Simulation summary

Crystal & Space group & Case & Functional & Remark & Result & experiment \\
\hline
tetragonal KLaSn & #129 & - & DFT (r2SCAN) & - & ΔE$_f$ -0.46 eV per atom & - \\
monoclinic Li$_3$SbBr$_6$ & #12 & - & r2SCAN+rVV10 & - & calculated density 3.99 g/cm³; energy relative to competing phases 28 meV atom⁻¹; cohesive energy per atom 2.93 eV per atom & - \\
monoclinic Rb$_6$Cd$_8$O$_{11}$ & #15 & temperature: 300 & Boltzmann equation in PET-MAD, on a structure that the potential relaxed and DFT didn't & - & directionally averaged lattice contribution to the thermal conductivity at 300 K (MLFF + BTE) 0.84 W/(m K); orientation-averaged phonon thermal conductivity at 300 K excluding phonon-isotope scattering (BTE with MLIP force constants) 0.84 W/(m K); mean ratio of phonon linewidth to phonon frequency at 300 K from the Boltzmann equation with MLIP force constants 4.7 %; coherence (tunnelling) conductivity normalised to total κ$_L$ at 300 K (BTE, MLIP force constants) 43 %; 4ph share of the total scattering rate of heat-carrying phonons at 300 K (phonon BTE with an ML potential) 11 %; mean free path above which phonons carry half of the heat at 300 K (Boltzmann transport, machine-learned potential) 5.0 nm & - \\
tetragonal Cs$_2$NaSbSe$_4$ & #121 & - & DFT (r2SCAN) & - & ε$_∞$ 4.35 & - \\
monoclinic Hg$_3$ZrTe$_2$Br$_6$ & #15 & - & r2SCAN+rVV10 & - & theoretical E$_g$ 2.41 eV & - \\
orthorhombic TlNbS$_3$ & #62 & - & r2SCAN+rVV10 & - & ΔE$_f$ -0.92 eV per atom & - \\
tetragonal BiPaO$_4$ & #141 & - & DD-r2SCANH with spin-orbit coupling & - & theoretical E$_g$ 3.51 eV & - \\
cubic RhAsS & #198 & - & r2SCANh & - & ΔE$_f$ -0.82 eV per atom & - \\
epsilon-NbN & - & - & linear response in PBEsol & - & electron-phonon interaction constant λ 0.14 & NbN (Fm-3m): electron–phonon coupling constant = 0.906 (by McMillan's formula) \\
rhombohedral BaPb$_2$Sb$_2$ & #160 & - & r2SCAN+rVV10 & - & net magnetization 0.00 Bohr magnetons per atom & - \\
Ra3BaI8 & Pm-3m & - & r2SCAN+rVV10 & - & calculated density 5.17 g/cm³; energy relative to competing phases 34 meV atom⁻¹; cohesive energy per atom 3.61 eV per atom & - \\
orthorhombic BaGa$_2$Se$_4$ & #66 & - & r2SCAN+rVV10 & - & ε$_s$ 9.1 & - \\
cubic ScNi$_2$Al & #225 & wavelength: 800, thickness: 10 & DFT-PBE & - & C* (CIE L*C*h) 0.00; solar-weighted absorptance of a planar surface 41 %; luminous transmittance T$_{lum}$ at a film thickness of 10 nm 34 %; energy width of the hyperbolic regime 0.00 eV & - \\
orthorhombic ZrRh & #63 & - & DFT (r2SCAN) & - & calculated density 8.95 g/cm³; energy relative to competing phases 21 meV atom⁻¹; cohesive energy per atom 6.42 eV per atom; density of states at the Fermi energy 0.70 per eV per atom & - \\
tetragonal ThNCl & #129 & - & r2SCAN+rVV10 & - & theoretical E$_g$ 2.71 eV & band gap = 3.79 eV (UV-vis diffuse reflectance) \\
rhombohedral Li$_4$AgI & #166 & - & r2SCAN+rVV10 & - & maximum local magnetic moment 0.02 μB; magnetization 0.02 T; Fermi-level spin polarization magnitude 8 % & - \\
CoPtP & P4/nmm & - & DFT (r2SCAN) & - & volume 12.5 Å³ per atom & - \\
orthorhombic SrCa$_3$Sb$_2$O & #44 & - & r2SCAN, of the electrons alone, at long wavelengths & - & refr. index 2.752; n$_{max}$ − n$_{min}$ 0.077 & - \\
SbOF3 & Cmc21 & - & r2SCAN+rVV10 & - & net magnetization 0.00 Bohr magnetons per atom & - \\
orthorhombic ThVB$_4$ & #55 & - & DFT (r2SCAN) & - & ΔE$_f$ -0.72 eV per atom & - \\
rhombohedral HgSiO$_3$ & #148 & - & DD-r2SCANH with spin-orbit coupling & - & energy by which the lowest direct gap exceeds the band gap with the DD-r2SCANH functional 0.11 eV & - \\
orthorhombic Li$_3$NbO$_4$ & #42 & - & DFT (r2SCAN) & - & ΔE$_f$ -2.57 eV per atom & - \\
CsSrAu2Sb2 & P-3m1 & - & phonons alone in r2SCAN, at 300 K & - & r2SCAN electron mean free path at 300 K 16.3 nm & - \\
YSbBr6 & R3 & - & HSE06+D3 & - & theoretical E$_g$ 3.98 eV & - \\
rhombohedral Li$_2$Rh$_3$Ge & #166 & - & DFT (r2SCAN) & the magnetic order is undecided & maximum local magnetic moment 0.31 μB; magnetization 0.00 T; Fermi-level spin polarization magnitude 0.0 %; min(E$_{non}$-FM) − E$_{FM}$ -3 meV per magnetic atom & - \\
monoclinic CsIn$_4$AlTe$_8$ & #12 & - & r2SCAN+rVV10 & - & volume 33.8 Å³ per atom & - \\
NbSe2Cl2 & C2/m & - & G0W0@r2SCAN (with r2SCAN's spin-orbit coupling added) & - & theoretical spin-orbit-corrected G0W0 minimum direct gap 1.90 eV; theoretical minimum direct gap minus fundamental gap from G0W0 with spin-orbit coupling 0.07 eV & - \\
K2TiO2F2 & Imm2 & - & r2SCAN+rVV10 & - & calculated density 3.25 g/cm³; cohesive energy per atom 5.17 eV per atom & - \\
monoclinic SrYInTe$_3$ & #12 & - & DFT (r2SCAN) & - & electron effective mass 0.52 m_e & - \\
NaGaTe2 & I-42d & - & r2SCAN+rVV10 & - & net magnetization 0.00 Bohr magnetons per atom & - \\
tetragonal Ba$_2$ZrTiS$_6$ & #87 & - & r2SCAN+rVV10 & - & net magnetization 0.00 Bohr magnetons per atom & - \\
tetragonal RbLiZnS$_2$ & #119 & - & DFT (r2SCAN) & - & ε$_{elec}$ from r2SCAN 4.09 & - \\